Calculated properties

HISS gives a neutral native Bi interstitial in Bi2Cs2MgSr (space group No. 115) (24-atom simulation cell) a calculated largest spacing between adjacent energy levels near the Fermi level of 0.439 eV, a calculated energy gap between occupied and unoccupied states of 0.357 eV, a total magnetic moment per cell of 1 Bohr magnetons and a largest local magnetic moment (spin contribution) of 0.199 Bohr magnetons.

LC-ωPBE gives MoO5Pb2 (space group No. 12) (remark: doubtful: differences from other cells or methods may come from unequal k-meshes, smearings or other settings) a calculated largest spacing between adjacent energy levels near the Fermi level of 8.879 eV and a calculated energy gap between occupied and unoccupied states of 8.879 eV. When MoO5Pb2 (C2/m) is measured, the band gap is 4.25 eV (single crystal, optical absorption edge).

r2SCAN+D3(BJ) gives Se2Te (space group No. 5) a calculated largest spacing between adjacent energy levels near the Fermi level of 0.818 eV and a calculated energy gap between occupied and unoccupied states of 0.818 eV.

GW (G0W0 from r2SCAN) gives a neutral vacancy on the Sn sublattice in S7SeSn3Ti (space group No. 160) (24-atom simulation cell) a calculated largest spacing between adjacent energy levels near the Fermi level of 1.802 eV and a calculated energy gap between occupied and unoccupied states of 1.802 eV.

r²SCAN gives As2B5P2Sb (space group No. 44) a calculated largest spacing between adjacent energy levels near the Fermi level of 0.566 eV and a calculated energy gap between occupied and unoccupied states of 0.566 eV.

GGA-PBEsol gives a neutral vacancy on the O sublattice (next to 1 Zn) in CaNa2O4Zn2 (space group No. 12) (27-atom simulation cell) a calculated largest spacing between adjacent energy levels near the Fermi level of 1.567 eV and a calculated energy gap between occupied and unoccupied states of 1.567 eV.

r2SCAN+D4 predicts that CdMgSSe (space group No. 156) has a calculated largest spacing between adjacent energy levels near the Fermi level of 2.246 eV and a calculated energy gap between occupied and unoccupied states of 2.246 eV.

HSE predicts that S substituting for Cl (site 1 of 2) in Na2CdSnCl6 (space group R3) (1 in 24) has a calculated largest spacing between adjacent energy levels near the Fermi level of 1.500 eV, a calculated energy gap between occupied and unoccupied states of 1.093 eV, a total magnetic moment per cell of 1 Bohr magnetons and a largest local magnetic moment (spin contribution) of 0.236 Bohr magnetons.

HSE06+D3(BJ) gives S at the O position (1-fold site) in AgCrFO3 (space group No. 12) (site fraction 1/12) a calculated largest spacing between adjacent energy levels near the Fermi level of 2.321 eV and a calculated energy gap between occupied and unoccupied states of 2.321 eV.

HISS gives AuS2ScSeSn (space group No. 63) a calculated largest spacing between adjacent energy levels near the Fermi level of 1.125 eV and a calculated energy gap between occupied and unoccupied states of 1.125 eV.

DD-r2SCANH predicts that orthorhombic BiCrO3 (remark: not the ground state) has a calculated largest spacing between adjacent energy levels near the Fermi level of 2.719 eV, a calculated energy gap between occupied and unoccupied states of 2.719 eV and a largest local magnetic moment (spin contribution) of 2.588 Bohr magnetons. When BiCrO3 (C2/c) is measured, the band gap is 2.7 eV (approximate value). When BiCrO3 (C2/c) is measured, the ordered moment is 2.55 μB (for Cr, by neutron diffraction).

HISS gives a two-dimensional crystal of CuO4S (remark: doubtful) a calculated largest spacing between adjacent energy levels near the Fermi level of 4.552 eV.

BLYP gives a neutral Li interstitial in RbAg3Te2 (space group P-3m1) (36-atom cell) a calculated largest spacing between adjacent energy levels near the Fermi level of 1.873 eV and a calculated energy gap between occupied and unoccupied states of 0.000 eV.

HSE predicts that MgPb4S2Se3 (space group No. 8) has a calculated largest spacing between adjacent energy levels near the Fermi level of 0.714 eV and a calculated energy gap between occupied and unoccupied states of 0.714 eV.

rSCAN predicts that Br6KNa2Sc (space group No. 146) has a calculated largest spacing between adjacent energy levels near the Fermi level of 3.793 eV and a calculated energy gap between occupied and unoccupied states of 3.793 eV.

HSE predicts that Pt at the vanadium position in SeV (space group No. 63) (site fraction 1/16) (remark: doubtful) has a calculated largest spacing between adjacent energy levels near the Fermi level of 0.806 eV, a calculated energy gap between occupied and unoccupied states of 0.806 eV, a total magnetic moment per cell of 5 Bohr magnetons and a largest local magnetic moment (spin contribution) of 2.598 Bohr magnetons.

HSE predicts that a neutral Au vacancy in AgAuS2 (space group C2/m) (36-atom cell) has a calculated largest spacing between adjacent energy levels near the Fermi level of 0.334 eV and a calculated energy gap between occupied and unoccupied states of 0.000 eV.

N12-SX gives a neutral vacancy on the Sn sublattice in a sheet of MnS4Sn (36-atom simulation cell) a calculated largest spacing between adjacent energy levels near the Fermi level of 1.022 eV, a calculated energy gap between occupied and unoccupied states of 1.022 eV, a total magnetic moment per cell of 18 Bohr magnetons and a largest local magnetic moment (spin contribution) of 2.999 Bohr magnetons.

HSE gives Al2InN6Sc3 (space group No. 6) a calculated largest spacing between adjacent energy levels near the Fermi level of 2.253 eV and a calculated energy gap between occupied and unoccupied states of 2.253 eV.

HSE gives Ir substituting for Mg in wurtzite MgSe (space group P63mc) (4.17% Ir) a calculated largest spacing between adjacent energy levels near the Fermi level of 2.201 eV, a calculated energy gap between occupied and unoccupied states of 2.201 eV, a total magnetic moment per cell of 3 Bohr magnetons and a largest local magnetic moment (spin contribution) of 1.803 Bohr magnetons. As measured, undoped MgSe (zincblende, F-43m) has a band gap of 4.0 eV.

r²SCAN predicts that Sb substituting for P (site 1 of 3) in α-Zn3P2 (space group P42/nmc) (1 in 16) has a calculated largest spacing between adjacent energy levels near the Fermi level of 0.527 eV and a calculated energy gap between occupied and unoccupied states of 0.527 eV. In the lab, undoped Zn3P2 (tetragonal, P42/nmc) shows a band gap of 1.5 eV (direct).

HSE gives neutral antisite P on the Al sublattice (next to 2 P and 2 Sb) in AlIn2PSb2 (space group No. 8) (36-atom simulation cell) a calculated largest spacing between adjacent energy levels near the Fermi level of 0.870 eV and a calculated energy gap between occupied and unoccupied states of 0.870 eV.

AM05 gives Ca6ZrSe8 (space group I4/mmm) a calculated largest spacing between adjacent energy levels near the Fermi level of 1.614 eV and a calculated energy gap between occupied and unoccupied states of 1.614 eV.

PBE0 gives a neutral vacancy on the Cs sublattice in CsFH (space group No. 12) (24-atom simulation cell) a calculated largest spacing between adjacent energy levels near the Fermi level of 3.434 eV, a calculated energy gap between occupied and unoccupied states of 3.061 eV, a total magnetic moment per cell of 1 Bohr magnetons and a largest local magnetic moment (spin contribution) of 0.088 Bohr magnetons.

GGA-PBEsol predicts that YCu3Se3 (space group R-3) has a calculated largest spacing between adjacent energy levels near the Fermi level of 0.947 eV and a calculated energy gap between occupied and unoccupied states of 0.947 eV. When YCu3Se3 (trigonal, P-3) is measured, the band gap is 0.88 eV (thermal gap from conductivity).

DFT-LDA predicts that a neutral vacancy on the Ta sublattice in HSe2Ta (space group No. 160) (28-atom simulation cell) (remark: doubtful) has a calculated largest spacing between adjacent energy levels near the Fermi level of 1.193 eV.

HSE predicts that CdNa2O4Sn (space group No. 10) has a calculated largest spacing between adjacent energy levels near the Fermi level of 2.812 eV and a calculated energy gap between occupied and unoccupied states of 2.812 eV.

HSE gives ClSTl3 (space group No. 12) a calculated largest spacing between adjacent energy levels near the Fermi level of 0.621 eV and a calculated energy gap between occupied and unoccupied states of 0.621 eV.

GGA-PBEsol gives neutral antisite Hg on the Zn sublattice (site 3 of 4) in Cd3HgS8Zn4 (space group No. 6) (32-atom simulation cell) a calculated largest spacing between adjacent energy levels near the Fermi level of 0.850 eV and a calculated energy gap between occupied and unoccupied states of 0.850 eV.

r2SCAN+D3(BJ)-ATM predicts that a neutral native O interstitial in ordered Cd0.5Zn0.5O (space group No. 122) (32-atom simulation cell) has a calculated largest spacing between adjacent energy levels near the Fermi level of 0.494 eV and a calculated energy gap between occupied and unoccupied states of 0.494 eV.

HSE predicts that Cl at the F position (site 3 of 4) in F4NaV (space group No. 14) (site fraction 1/32) (remark: doubtful) has a calculated largest spacing between adjacent energy levels near the Fermi level of 3.153 eV.

PBE0 gives Mn at the Ru position in Al2La5Ru3 (space group No. 199) (site fraction 1/12) (remark: doubtful) a calculated largest spacing between adjacent energy levels near the Fermi level of 0.647 eV, a calculated energy gap between occupied and unoccupied states of 0.647 eV and a total magnetic moment per cell of 3 Bohr magnetons.